- tetragonal Th2Al (space group I4/mcm): DFT-r2SCAN density of states within about 0.2 eV of the Fermi level 0.926 states/eV per atom
- rhombohedral ScY2AlO6 (space group R3): DFT (LDA) hole mass (harmonic mean over directions) 1.633 m_e
- monoclinic SnGe5 (space group P21): DFT-PBEsol theoretical band gap 0.15 eV
- monoclinic TaVO5 (space group P21/m): DFT-PBEsol mean electron effective mass 3.00 m_e
- MnZnTe2 (space group Cm): MACE-MPA-0 (machine-learned potential) volume 31.4 Å³/atom
- hexagonal ScTl3C3 (space group P63/mmc): DFT-PBE density of states within about 0.4 eV of the Fermi level 0.272 states/eV per atom, shear modulus (Hill average) 36.27 GPa, Young's modulus (Hill average) 93.30 GPa, elastic constant C11 166.0 GPa, elastic constant C12 83.46 GPa, elastic constant C13 38.15 GPa
- monoclinic AlCo2Ni (space group P21/m): PET-OMat-S (machine-learned potential) bulk modulus 160 GPa
- RuNiAl2 (space group P4/mmm), +1.6% uniaxial strain along [001], other dimensions held: DFT-r2SCAN theoretical band gap 0.00 eV
- γ-cuprous iodide (space group F-43m), biaxial ε∥ = -2%, (111) plane: DFT-PBE mean electron effective mass 0.15 m_e; vs expt.: unstrained CuI (F-43m): electron mass = 0.3 m_e (quoted handbook value)
- trigonal PbCdI4 (space group P3m1): PET-OMat-S+D3(BJ) (machine-learned potential) bulk modulus 15 GPa
- TaSnS4, 2D sheet: DFT-PBE density of states within about 0.2 eV of the Fermi level 0.434 states/eV per atom
- monoclinic Ta3NbN4O4 (space group Cm): DFT-r2SCAN theoretical band gap 2.37 eV
- Hg2SSe (space group Pmc21): DFT-PBEsol density 7.806 g/cm³, mean distance to the nearest neighbour 2.580 Å
- orthorhombic Ba2TiPbO6 (space group Amm2), under uniaxial strain of -4.5% in the [100] direction, other dimensions fixed: DFT-HSE06 theoretical band gap 2.31 eV
- tetragonal CoRh2NiAl4 (space group I4mm): SevenNet-l3i5 (machine-learned potential) elastic constant C44 73.18 GPa, Poisson's ratio (Hill average) 0.366, longitudinal speed of sound in a polycrystal 5.955 km/s, transverse speed of sound in a polycrystal 2.739 km/s, elastic Debye temperature 392.2 K
- α-chromic oxide, external pressure of 5 GPa: DFT-PBE lattice constant a 4.899 Å, lattice constant c 13.75 Å, density 5.298 g/cm³, mean distance to the nearest neighbour 1.952 Å, shortest distance from O to its first shell of neighbours 1.952 Å, longest distance from O to its first shell of neighbours 2.014 Å; vs expt.: Cr2O3 (R-3c) at ambient pressure: density = 5.21 g/cm³ (specific gravity); Cr2O3 (hexagonal, R-3c) at ambient pressure: a = 4.954, c = 13.584 Å
- trigonal lanthanum yttriate (space group P3m1), biaxial ε∥ = -0.5%, (10-10) plane: DFT-PBEsol lattice constant c 5.882 Å, density 6.286 g/cm³, mean distance to the nearest neighbour 2.304 Å, shortest distance from O to its first shell of neighbours 2.199 Å, longest distance from O to its first shell of neighbours 3.090 Å, strain normal to the (10-10) plane 0.646 %
- orthorhombic NiAuSn8 (space group C222), biaxial ε∥ = +1%, (001) plane: SevenNet-l3i5 (machine-learned potential) energy relative to the unstrained cell 0.843 meV/atom, mean in-plane stress, positive in tension 0.538 GPa
- orthorhombic AgAuO (space group Cmme), +1.6% uniaxial strain parallel to [100]: DFT-PBEsol lattice constant a 6.459 Å, lattice constant b 7.577 Å, lattice constant c 4.203 Å, density 10.36 g/cm³, mean distance to the nearest neighbour 2.034 Å, shortest distance from Au to its first shell of neighbours 1.996 Å
- rhombohedral GaAl3S6 (space group R3): DFT-PBE volume 17.8 Å³/atom
- MgCdW2O8 (space group P2): HSE06@PBE theoretical band gap 4.93 eV
- orthorhombic ZrTiN2Cl2 (space group Pmm2): PBE+D3(BJ) (remark: doubtful) mean electronic relative permittivity 6.977
- hexagonal SrAuAs (space group P63/mmc), biaxial ε∥ = -3%, (10-10) plane: HSE06+D4 theoretical band gap 0.00 eV
- monoclinic TiTaVSi6 (space group P2): DFT-PBEsol formation energy -0.61 eV/atom